## polar orthorhombic zirconia (100), film thickness 8.0 Å
PBEsol results
EA: 3.50 eV
expt.: ZrO2 (phase not stated): electron affinity = 2.5 eV

## Zr2AlAsTe2 (space group No. 115)
PBE+D3(BJ) results
elastic constant C33: 113.4 GPa
elastic constant C44: 79.62 GPa
Poisson's ratio (Hill): 0.234

## hafnium monosilicide (11-20) (space group No. 194), film thickness 9.3 Å
PBE results
mean nearest-neighbor separation: 2.658 angstrom
film thickness t from the outermost nuclear positions: 7.542 angstrom
min. internuclear distance: 2.617 angstrom

## CdHgZnS3 (space group Imm2)
Stillinger-Weber (force field) results
wavenumber of the lowest-lying optical phonon at the Brillouin zone centre (negative if imaginary): 66.54 cm^-1

## Li4Cl3Br (space group C2/m), (010) surface, 3.6 Å film
PBEsol results
EA: 1.84 eV

## In4GaAs5 (100) (space group No. 44), film thickness 8.6 Å
PBEsol results
IP: 4.88 eV

## HfVTe4 (space group No. 10), two-dimensional (2D) nanosheet, number of layers: 2
LDA results
work function: 5.08 eV

## 4H-silicon carbide, neutral carbon vacancy defect (site 1 of 2), calculated in a cell of 32 atoms
HSE06 results
calculated largest gap near EF: 1.397 eV
calculated energy gap between occupied and unoccupied states: 0.163 eV
expt.: undoped SiC (4H, P63mc): band gap = 3.26 eV (below 5 K)

## neodymium hexaboride (110) (space group No. 221), film thickness 5.8 Å
PBEsol results
work function: 5.02 eV
expt.: work function = 3.16 eV (single crystal, (110) face, 295 K, photoemission)

## B1 hafnium carbide, tungsten replacing hafnium, W doping level: 25%
PBEsol results
unit-cell edge length a: 4.525 angstrom
mean distance between the dopant and its 6 nearest neighbours: 2.262 angstrom
relative change in mean atomic volume: -5.147 %

## MgCdTe2 (11-20) (space group No. 160), film thickness 6.9 Å
PBEsol results
EA: 3.60 eV

## TlSe-type InTlTe2 (101), film thickness 10.8 Å
optB88-vdW results
remark: doubtful: it includes the strain energy of another functional's geometry
surface formation energy: -0.12 J m-2

## CdI2-type magnesium chloride, silver replacing magnesium, site fraction 1/9
PET-OMat-S+D3(BJ) (machine-learned potential) results
energy of substitution: 4.85 eV

## BiSbSTe2, two-dimensional (2D) nanosheet
revPBE results
calculated largest gap near EF: 0.942 eV
calculated energy gap between occupied and unoccupied states: 0.942 eV

## Si4GeC3 (space group P-43m), Al substituting for Si, 25% Al
GFN1-xTB (tight binding) results
remark: doubtful: the average over energy may be far from the value at the Fermi level itself, and can even change the other way
DOS within ~0.4 eV of EF: 0.345 states/eV per atom

## WPt (space group P4/mmm), (110) surface, 11.6 Å film
EAM (force field) results
surface formation energy: 2.37 J m-2

## thortveitite-type magnesium pyroarsenate (space group No. 12)
HSE06@PBE results
calculated VBM–CBM gap: 5.41 eV

## Na2Mn2PAs (space group No. 99)
LDA results
DOS within ~0.4 eV of EF: 0.595 states/eV per atom
spin polarisation near the Fermi level: -18.69 %
maximum spin magnetic moment on a single atom: 1.888 μ_B

## TaReS2Te2 (space group Imm2), (110) surface, 10.2 Å film
PBE results
calculated VBM–CBM gap: 0.00 eV

## GaIn5N6 (space group P3m1), neutral In interstitial, 36-atom cell
PBE results
largest host-atom relaxation distance: 1.490 angstrom

## niobium diselenide, arsenic replacing selenium in a sheet, -0.75% in-plane biaxial strain, 7.14% As doping
LDA results
distance between the outermost atomic planes: 3.473 angstrom
mean distance between the dopant and its 3 nearest neighbours: 2.570 angstrom
ΔA_atom/A_atom: 0.000 %

## Sc4Al3N7 (space group R-3m), Zn substituting for Al (site 2 of 2), 11.1% Zn
r²SCAN results
remark: doubtful: the moment doesn't fit the electron count, so bands are partly filled on this k-mesh
total magnetic moment per cell: 0.611 μ_B
maximum spin magnetic moment on a single atom: 0.056 μ_B

## Th2FeReB8 (space group No. 38)
r²SCAN results
ρ: 9.993 g cm⁻³
mean nearest-neighbor separation: 2.018 angstrom
unit-cell edge length a: 3.706 angstrom
b: 9.547 angstrom
cell parameter along the c axis: 7.446 angstrom
average nearest-neighbor distance around Re (CN = 11): 2.409 angstrom

## BAlAsSb (11-20) (space group No. 160), film thickness 7.8 Å
PBE results
surface formation energy: 0.71 J m-2

## BaPbNb2O6 (space group P4/mmm)
PBEsol results
average volume per atom: 13.3 Å³/atom

## InGa3P4 (010) (space group No. 8), film thickness 5.9 Å
PBE0@PBE results
IP: 6.09 eV

## CoNiB (space group No. 46)
PET-OMat-S (machine-learned potential) results
average volume per atom: 8.7 Å³/atom

## iron (001) (space group No. 225), film thickness 13.6 Å
PBEsol results
remark: doubtful
mean nearest-neighbor separation: 2.406 angstrom
film thickness t from the outermost nuclear positions: 12.64 angstrom
min. internuclear distance: 2.406 angstrom

## TaMoSe3Te (space group P3m1), neutral Mo-on-Se antisite (site 2 of 3), 24-atom cell, from the pure elements
PET-OMat-S (machine-learned potential) results
remark: doubtful: it includes the strain energy of another functional's geometry
E_f: 3.97 eV

## boron phosphide (space group No. 194), two-dimensional (2D) nanosheet, number of layers: 3
HSE06 results
calculated VBM–CBM gap: 0.53 eV
expt.: bulk BP (F-43m): band gap = 2.0 eV (298 K)

## NaLiSiH6 (space group F-43m), (110) surface, 10.0 Å film
r²SCAN results
calculated VBM–CBM gap: 2.41 eV

## KSbP2S7 (space group No. 5), neutral sulfur vacancy defect (site 1 of 4), calculated in a cell of 33 atoms
HSE06@PBE results
calculated largest gap near EF: 3.226 eV
calculated energy gap between occupied and unoccupied states: 3.226 eV